## Mn2O3(OH) (P21)
r2SCAN+U results
atomic volume: 8.8 A^3/atom

## Li<sub>2</sub>HgB<sub>2</sub> (P-6m2)
DFT-PBE results
atomic volume: 13.1 A^3/atom

## Hg<sub>5</sub>Ga<sub>2</sub>Br<sub>8</sub> (P-1)
r2SCAN+rVV10 results
atomic volume: 30.0 A^3/atom

## manganite (manganese(III) oxide hydroxide)
DFT (r2SCAN) results
atomic volume: 8.4 A^3/atom
observed: volume = 8.45 Å³/atom (diffraction)

## Na<sub>2</sub>Ru(OH)<sub>6</sub> (P-1)
r2SCAN+rVV10 results
atomic volume: 8.6 A^3/atom

## Lu<sub>3</sub>NiAl<sub>5</sub> (P-62m)
DFT (r2SCAN) results
atomic volume: 18.8 A^3/atom

## Cs2LiCeBr6 (Fm-3m)
DFT (r2SCAN) results
atomic volume: 35.8 A^3/atom

## Si<sub>2</sub>F<sub>7</sub> (C2/m)
r2SCAN+D4 results
atomic volume: 14.9 A^3/atom

## RbCd2Bi2 (P-3m1)
DFT (r2SCAN) results
atomic volume: 36.3 A^3/atom

## TaIrSn (F-43m)
hybrid DFT (HSE06) results
atomic volume: 19.6 A^3/atom

## D019 Co3Pt (P63/mmc)
DFT-PBE results
atomic volume: 12.2 A^3/atom

## NaTl<sub>2</sub>CuCl<sub>5</sub> (C2/c)
DFT (r2SCAN) results
atomic volume: 26.8 A^3/atom